Calculations on SnGeO<sub>2</sub> (space group P4/nmm) ((001) in-plane biaxial strain of -1.5%) with HSE06@PBE yield a calculated smallest direct gap of 2.680 eV.
Calculations on SrZn<sub>2</sub>Sb<sub>2</sub> (space group P-3m1) with PW91 yield a calculated band gap of 0.0 eV. In the lab, it shows a band gap of 0.27 eV (polycrystal, thermal gap from the Seebeck maximum).
With r2SCAN, we obtain for Pt<sub>3</sub>NiAl<sub>4</sub> (space group R3) (+1% biaxial (0001) strain at constant perpendicular cell length) (remark: without LO-TO splitting) a top optical phonon of 356 cm⁻¹.
Calculations on α-Al with PBE+D3(BJ) yield an elastic constant C44 of 44.64 GPa, a Poisson's ratio (Hill average) of 0.302, a longitudinal speed of sound in a polycrystal of 7.047 km/s, a transverse speed of sound in a polycrystal of 3.752 km/s and an elastic Debye temperature of 497.1 K. Experimentally, it has a C44 of 28 GPa (fcc, single crystal, 298 K), a Poisson's ratio of 0.34, a longitudinal speed of sound of 6320 m/s, or 6.32 km/s (acoustic wave velocities), a transverse speed of sound of 3.1 km/s (273 K) and a Debye temperature of 394 K (fcc).
With HSE06@PBE, we obtain for a free-standing 2D crystal of ZrNBr (strained +2% along both in-plane axes) a calculated smallest direct gap of 2.931 eV.
With PBE, we obtain for Mg<sub>9</sub>Sm<sub>11</sub>Fe<sub>4</sub> (space group Cmmm) a lattice constant a of 14.68 Å, a lattice constant b of 22.19 Å and a lattice constant c of 3.783 Å.
Calculations on Au6SnSb (space group Pmm2) with PET-MAD-S 1.6 (machine-learned potential) (remark: without LO-TO splitting) yield a top optical phonon of 126 cm⁻¹.
With r2SCAN, we obtain for L12 Ni<sub>3</sub>Pd (remark: doubtful) a density of states within about 0.2 eV of the Fermi level of 1.352 states/eV per atom and a mean Fermi velocity of 2.563 10⁵ m/s.
Calculations on Ge<sub>2</sub>Sb<sub>2</sub>Te<sub>5</sub> (space group Cm) with rVV10 (remark: doubtful: it includes the strain energy of another functional's geometry) yield an energy of formation of -0.1 eV per atom. In the lab, Ge2Sb2Te5 (layered tetradymite-like, P-3m1) shows a formation enthalpy of -96.16 kJ/mol (298 K, silver-saturated, extrapolated from 455-505 K, EMF of galvanic cells).
Calculations on CSi<sub>5</sub> (space group P3m1) with GFN1-xTB (tight binding) yield an elastic constant C44 of 45.15 GPa, a Poisson's ratio (Hill average) of 0.293, a Vickers hardness (empirical estimate) of 6.632 GPa, a longitudinal speed of sound in a polycrystal of 8.074 km/s, a transverse speed of sound in a polycrystal of 4.365 km/s and an elastic Debye temperature of 550.4 K.
Calculations on IrCoAl2 (space group P4/mmm) with PBEsol yield a volume of 12 Å³ per atom.
Calculations on Cr<sub>3</sub>GaB<sub>4</sub> (space group Pmmm) (+3.6% biaxial (001) strain at constant perpendicular cell length) with PBEsol yield a mean distance to the nearest neighbour of 1.981 Å.
Calculations on Nd<sub>2</sub>Co<sub>19</sub>Si<sub>3</sub> (space group C2/m) with PBE yield a lattice constant a of 11.55 Å, a lattice constant b of 9.761 Å, a lattice constant c of 6.304 Å and a β of the conventional cell of 122.7 °.
With PBE, we obtain for MgZn<sub>3</sub>O<sub>4</sub> (space group P-43m) a volume of 12 Å³ per atom.
With r2SCAN+rVV10, we obtain for GeBi<sub>2</sub>Ga<sub>2</sub>Te<sub>7</sub> (space group P3m1) (external pressure of 6 GPa) a volume of 27 Å³ per atom.
With r2SCAN, we obtain for Sr2SnTiO6 (space group I4/m) a volume of 13 Å³ per atom.
With PBE, we obtain for PbSnTe<sub>2</sub> (space group R-3m) a volume of 34 Å³ per atom.
Calculations on Rb<sub>2</sub>Sn<sub>2</sub>H<sub>5</sub>Br (space group P4/mmm) (external pressure of 4 GPa) with optB86b-vdW (remark: doubtful) yield a density of states within about 0.2 eV of the Fermi level of 0.068 states/eV per atom.
With r2SCAN, we obtain for SnSi<sub>7</sub> (space group Pmm2) (external pressure of 2 GPa) a volume of 21 Å³ per atom.
Calculations on WSeTe (space group P6<sub>3</sub>mc) ((0001) in-plane biaxial strain of -2.25%) with r2SCAN+D3(BJ)-ATM yield an energy relative to the unstrained cell of 14.84 meV/atom and a mean in-plane stress, positive in tension of -4.740 GPa.
With PBEsol, we obtain for Sr<sub>2</sub>YNbO<sub>6</sub> (space group P4/mmm) a volume of 14 Å³ per atom. When Sr2YNbO6 (P21/c) is measured, the volume is 14.05 Å³/atom (293 K, diffraction).
Calculations on PtPdSi<sub>4</sub> (space group R-3m) (shear strain of +4.5% between the [1-100] and [0001] directions) with MS2 yield a calculated band gap of 0.0 eV.
With rev-vdW-DF2, we obtain for Sb<sub>3</sub>V<sub>3</sub>N<sub>8</sub> (space group Pm) a calculated smallest direct gap of 0.777 eV.
With PBEsol, we obtain for SnPF (space group P-6m2) a density of 5.845 g/cm³, a mean distance to the nearest neighbour of 2.576 Å, a lattice constant a of 4.191 Å, a lattice constant c of 3.150 Å and a mean distance from the P site to its 14 nearest neighbours of 2.925 Å.
With LAK, we obtain for B2 LuAu ((001) in-plane biaxial strain of +1%) a density of states within about 0.2 eV of the Fermi level of 0.465 states/eV per atom, a mean Fermi velocity of 7.857 10⁵ m/s and a mean in-plane stress, positive in tension of 1.036 GPa.
With rev-vdW-DF2, we obtain for PbC2O4 (space group P-1) (+1% biaxial strain in the (001) plane, other dimensions held) a mean distance to the nearest neighbour of 1.440 Å, a shortest distance from C to its first shell of neighbours of 1.259 Å and a longest distance from C to its first shell of neighbours of 1.278 Å.
Calculations on BaCaCu<sub>2</sub>Se<sub>4</sub> (space group P4/mmm) (at the lattice parameters of SrCaCu<sub>2</sub>Se<sub>4</sub>) with r2SCAN yield a density of states within about 0.2 eV of the Fermi level of 0.303 states/eV per atom.
Calculations on Al<sub>2</sub>AsSb (space group P3m1) with r2SCAN yield a lowest optical phonon at the zone centre (negative if imaginary) of 61.54 cm⁻¹.
With PBE, we obtain for CsTlBrF<sub>2</sub> (space group Imm2) (remark: without LO-TO splitting) a top optical phonon of 334 cm⁻¹.
With WC, we obtain for TaNbO<sub>5</sub> (space group P2/m) (shear strain of +1.5% between the [001] and [010] directions) a calculated smallest direct gap of 1.601 eV.
With rVV10, we obtain for NbWSe<sub>4</sub> (space group P-6m2) a density of 7.413 g/cm³, a mean distance to the nearest neighbour of 2.605 Å, a lattice constant a of 3.427 Å, a lattice constant c of 13.05 Å and a mean distance from the Se site to its 3 nearest neighbours of 2.605 Å.
Calculations on Ta<sub>2</sub>Ga<sub>3</sub> (space group P4/m) with r2SCAN yield a volume of 16 Å³ per atom.